Calculated properties

PBEsol+D3(BJ) gives CsRb4F5 in C2/m an average electron effective mass of 0.43 m_e. r2SCAN+D3(BJ) predicts that LiAsCO in Cmcm has an average electron effective mass of 0.84 m_e. PBEsol gives IrHfLiSi in No. 216 (remark: without LO-TO splitting) a highest phonon wavenumber at q = 0 (without LO–TO splitting) of 424 cm-1. LDA predicts that ordered Hf0.75Zr0.25Se2 in No. 164 has a calculated lowest direct bandgap of 1.015 eV. r2SCAN+SOC predicts that Ti2SSeTe2 in No. 156 has a calculated bandgap energy of 0.0 eV. PET-OMat-S (machine-learned potential) predicts that Pb3MgSe4 in P4/mmm has a formation energy per atom of -0.7 eV/atom. r2SCAN gives α-ZnP2 in P43212 (-2.25% uniaxial strain along [001], other dimensions held) a lowest optical phonon frequency at Γ (imaginary shown as negative) of 60.36 cm-1, a mean clamped-ion dielectric constant of 9.081 and a direction-averaged n(0) of 3.014. When unstrained ZnP2 (P41212) is measured, the refractive index is 3.115 (single crystal, at 632.8 nm, along c, 293 K). PET-OMAD-S (machine-learned potential) predicts that SrS2 in No. 140 has a formation energy per atom of -1.5 eV/atom. HLE17 gives K2SBr6 in Fm-3m an average electron effective mass of 0.53 m_e. LDA gives ordered Ge0.25Si0.75 in No. 115 a calculated bandgap energy of 0.2 eV. WC predicts that PbCaO3 in No. 12 has an orientationally averaged effective hole mass (harmonic average) of 2.275 m_e. HSE06 predicts that Al8NiTi2 in No. 123 has a formation energy per atom of -0.4 eV/atom. PET-OMAD-S (machine-learned potential) gives AlGa2B2P5 in No. 160 a formation energy per atom of -0.2 eV/atom. HISS predicts that CuRh2Si2 in No. 127 has an electronic density of states near the Fermi level (within about 0.2 eV) of 0.148 states/eV per atom. HSE06 gives AgPtSc2 in No. 123 an arithmetic mean of the Voigt and Reuss shear moduli of 38.40 GPa, a Young's modulus (Voigt–Reuss–Hill average) of 102.5 GPa, an elastic stiffness constant C11 of 156.0 GPa, an elastic stiffness constant C12 of 85.49 GPa, an elastic stiffness constant C13 of 86.60 GPa and an elastic stiffness constant C33 of 115.5 GPa. PBEsol gives SrO4 in No. 15 (remark: without LO-TO splitting) a highest phonon wavenumber at q = 0 (without LO–TO splitting) of 1210 cm-1. r2SCAN predicts that NiPt3Zr4Ge4 in No. 160 (on the lattice of Ti4Pt3NiGe4) has a calculated bandgap energy of 1.1 eV. PBEsol predicts that CsRb2RhF6 in R-3 has a Debye temperature from elastic wave velocities of 168.4 K. r2SCAN gives TiP-type MoC a unit-cell edge length a of 2.913 angstrom, a c-axis lattice parameter of 11.34 angstrom, a theoretical density of 8.605 g/cm³, an average nearest-neighbor distance of 2.193 angstrom, a minimum distance from C to its nearest neighbors of 2.186 angstrom and a distance from C to its farthest first-shell neighbor of 2.213 angstrom. In experiments on it, a = 2.932, c = 10.97 Å (γ′, hexagonal, x-ray diffraction). In experiments on MoC (phase not stated), the density is 9159 kg/m³. r2SCAN predicts that Al3P2As in No. 119 (at 3 GPa) (remark: doubtful: differences from other cells or methods may come from unequal k-meshes, smearings or other settings) has a lowest optical phonon frequency at Γ (imaginary shown as negative) of 111.2 cm-1. MACE-MPA-0+D3(BJ) (machine-learned potential) predicts that SnZnAl2N4 in No. 6 has a V/N of 12 Å³ per atom. HSE06 gives AlNi6Mo in No. 123 a V/N of 11 Å³ per atom. PBEsol gives SnZnK2Te4 in No. 121 an elastic stiffness constant C33 of 51.99 GPa, an elastic stiffness constant C44 of 9.13 GPa, a Γ-point frequency of the computational cell's topmost phonon branch of 196.5 cm-1, a Voigt-Reuss-Hill Poisson ratio ν_VRH of 0.260, a polycrystalline longitudinal sound velocity of 2.647 km/s and a polycrystalline shear wave velocity of 1.508 km/s. PBEsol+DMFT predicts that Rh5Mg in No. 189 has a maximum PM-phase persistent d-shell moment of 0.166 μB, a maximum equal-time d-shell moment of 1.271 μB and a m*/m_band of 1.242. r2SCAN predicts that MoHfSi2C4 in No. 156 (+1% biaxial strain in the (0001) plane) (remark: without LO-TO splitting) has a highest phonon wavenumber at q = 0 (without LO–TO splitting) of 886 cm-1. r2SCAN+rVV10 gives V3MnSe8 in No. 164 an electronic density of states near the Fermi level (within about 0.4 eV) of 0.444 states/eV per atom, a spin polarisation in the vicinity of the Fermi level of 73.05 %, a Γ-point frequency of the computational cell's topmost phonon branch of 294.1 cm-1 and a largest atomic spin magnetic moment of 3.369 μB. r2SCAN predicts that body-centered tetragonal In (-0.8% uniaxial strain along [110]) has an electron-phonon coupling strength λ of 1.215 and a mean free path l_e of conduction electrons at room temperature of 7.152 nm. When unstrained In (I4/mmm) is measured, the electron–phonon coupling constant is 0.81. PBEsol gives AuIrS2 in R-3m (-1% uniaxial strain along [0001]) a V/N of 19 Å³ per atom. r2SCAN+D3(BJ)-ATM predicts that HgCd5S6 in No. 157 has a V/N of 25 Å³ per atom. PBEsol predicts that ordered Sn0.5Ge0.25Si0.25 in No. 115 (remark: without LO-TO splitting) has a highest phonon wavenumber at q = 0 (without LO–TO splitting) of 328 cm-1. PBEsol predicts that Mg3ZnO4 in Pmm2 (-1.5% biaxial strain in the (001) plane) (remark: without LO-TO splitting) has a highest phonon wavenumber at q = 0 (without LO–TO splitting) of 556 cm-1. AM05 predicts that TlLiNaSb in No. 160 (remark: doubtful: it relaxed to a cell whose proportions differ from the given one's by over 8%) has a bulk elastic modulus of 15 GPa.